Computed values

According to WC, Mg2ZrN2 in P-3m1, No. 164 has a density of states within about 0.2 eV of the Fermi level of 0.247 states/eV per atom.
According to HSE06+D3(BJ), ordered In0.5Ga0.5S0.25Te0.75 in Pm, No. 6 has a volume of 29.1 Å³ per atom.
According to DSH, MgTe in R-3m, No. 166 (+1% uniaxial strain along [11-20]) has a calculated smallest direct gap of 3.631 eV. In the lab, unstrained MgTe (F-43m) shows a band gap of 3.5 eV (quoted in the Experimental column of Table 1).
At the r2SCAN meta-GGA level, Mg2CaBN3 in P63/mmc, No. 194 shows a density of 2.342 g/cm³, a mean distance to the nearest neighbour of 1.759 Å, a lattice constant a of 3.841 Å, a lattice constant c of 15.70 Å and a mean distance from the Ca site to its 3 nearest neighbours of 2.218 Å.
At the HSE06 hybrid DFT level, Y4Te3S4 in C2/m (+3.6% shear strain between [100] and [010]) shows a calculated band gap of 2.16 eV.
According to HSE06 hybrid DFT, NbRhNi in P63/mmc, No. 194 has a calculated band gap of 0.00 eV.
At the r2SCAN meta-GGA level, Ba2Cd6BiSb in Amm2, No. 38 shows a density of 7.121 g/cm³, a mean distance to the nearest neighbour of 3.018 Å, a lattice constant a of 6.893 Å, a lattice constant b of 6.892 Å, a lattice constant c of 12.56 Å and a mean distance from the Cd site to its first shell of neighbours of 3.124 Å.
At the GGA-PBEsol level, In6P2As3Sb in P3m1, No. 156 shows a shear modulus (Hill average) of 25.23 GPa, a Young's modulus (Hill average) of 65.74 GPa, an elastic constant C11 of 90.73 GPa, an elastic constant C12 of 42.18 GPa, an elastic constant C13 of 31.22 GPa and an elastic constant C33 of 109.6 GPa.